ordered Ge₀.₅Si₅.₅C (space group R3m), ε_biax = -1.2% in the (0001) plane
functional: PET-OMat-S (machine-learned potential)
energy relative to the unstrained cell: 2.894 meV/atom
mean in-plane stress, positive in tension: -2.224 GPa

AlGaNAs (space group Pmm2)
functional: r2SCAN
density: 4.805 g/cm³
mean distance to the nearest neighbour: 2.097 Å
lattice constant a: 3.540 Å
lattice constant b: 3.619 Å
lattice constant c: 5.008 Å
mean distance from the As site to its 6 nearest neighbours: 2.741 Å

YPtBi (space group F-43m), -0.8% uniaxial strain along [001]
functional: PW91
energy relative to the unstrained cell: 0.554 meV/atom
uniaxial stress, positive in tension: -0.853 GPa

CaB6 (space group Pm-3m)
functional: PBEsol
shear modulus (Hill average): 84.24 GPa
Young's modulus (Hill average): 213.6 GPa
elastic constant C11: 440.8 GPa
elastic constant C12: 9.39 GPa
elastic constant C44: 39.41 GPa
Poisson's ratio (Hill average): 0.268
lab value: Young's modulus 452 GPa (CaB6 type)

Heusler MnCo₂Ge
functional: PBE
density of states within about 0.2 eV of the Fermi level: 0.331 states/eV per atom
mean Fermi velocity: 5.014 10⁵ m/s
spin polarisation near the Fermi level: 91.60 %
largest spin moment on one atom: 2.975 μB
lab value: ordered moment 3.25 μB (for Mn, XMCD)

MoWNb (space group P3m1), at 4 GPa
functional: r2SCAN
density of states within about 0.2 eV of the Fermi level: 0.458 states/eV per atom
mean Fermi velocity: 8.164 10⁵ m/s

CuNiIr₂ (space group I4/mmm)
functional: MACE-MPA-0 (machine-learned potential)
shear modulus (Hill average): 96.58 GPa
Young's modulus (Hill average): 257.1 GPa
elastic constant C11: 360.2 GPa
elastic constant C12: 215.5 GPa
elastic constant C13: 215.3 GPa
elastic constant C33: 288.1 GPa

TiSi₂O₆ (space group C222)
functional: r2SCAN0
computed band gap: 6.94 eV

Al₃BiO₆ (space group R3)
functional: r2SCAN
volume: 10.0 Å³ per atom

In₂BAs₃ (space group P3m1), uniaxial strain ε = -1% along [0001]
functional: PBEsol
lattice constant a: 4.007 Å
lattice constant c: 9.936 Å
density: 5.591 g/cm³
mean distance to the nearest neighbour: 2.352 Å
shortest distance from In to its first shell of neighbours: 2.548 Å
longest distance from In to its first shell of neighbours: 2.604 Å

ordered Hf₀.₇₅Zr₀.₂₅SSe (space group P3m1), ε_biax = +2.4% in the (0001) plane
functional: PBE
mean electron mass: 0.64 electron masses

rocksalt baria
functional: revPBE+D3(BJ)
mean electron mass: 0.51 electron masses
lab value: BaO (phase not stated): electron mass 0.86 m_e (500 to 700 K, polaron, Hall mobility)

Ga₃AsP₂O₁₂ (space group C2), ε_biax = -0.8% in the (001) plane
functional: CHGNet 0.3.0 (machine-learned potential)
volume: 13.9 Å³ per atom

ordered Zr₀.₂₅Ti₀.₇₅O₂ (space group P4̄m2), +1.5% [110] uniaxial strain, lateral dimensions fixed
functional: PBEsol
energy relative to the unstrained cell: 2.121 meV/atom
uniaxial stress, positive in tension: 4.198 GPa

BaSrPd4Sb4 (space group C2/m), on the lattice of BaSrPd4As4
functional: PBE
computed band gap: 0.00 eV

Hf₃CN₂ (space group P2₁/m)
functional: SCAN
density of states within about 0.4 eV of the Fermi level: 0.244 states/eV per atom

MgZnSSe (space group P3m1), +1% biaxial strain in the (0001) plane
functional: PBE
lattice constant a: 4.078 Å
lattice constant c: 26.29 Å
density: 3.521 g/cm³
mean distance to the nearest neighbour: 2.456 Å
shortest distance from Mg to its first shell of neighbours: 2.462 Å
longest distance from Mg to its first shell of neighbours: 2.593 Å

InSc₂Y₃As₆ (space group P3m1)
functional: LDA
remark: doubtful: it includes the strain energy of another functional's geometry
energy of formation: -1.22 eV per atom

AgW (space group Pm3̄m), at 4 GPa
functional: LDA
volume: 15.4 Å³ per atom

CdHg3STe3 (space group Pmm2), +0.75% uniaxial strain along [100]
functional: PBE
lattice constant a: 4.625 Å
lattice constant b: 9.205 Å
lattice constant c: 6.420 Å
density: 6.859 g/cm³
mean distance to the nearest neighbour: 2.742 Å
shortest distance from Te to its first shell of neighbours: 2.842 Å

ordered NaCrP₀.₂₅As₀.₇₅ (space group Pmm2), uniaxial strain ε = +0.8% along [001]
functional: PBEsol
volume: 18.5 Å³ per atom

ordered Hf₀.₅Zr₀.₅O₂ (space group P4̄m2), ε_biax = +2.4% in the (001) plane
functional: HSE06@PBE
computed smallest direct gap: 5.894 eV

Cu2V2O6Te (space group C2/m)
functional: PBE+U
largest spin moment on one atom: 1.920 μB

ordered K₀.₂₅Li₁.₇₅O (space group P4̄3m)
functional: PBE+D2
energy of formation: -1.77 eV per atom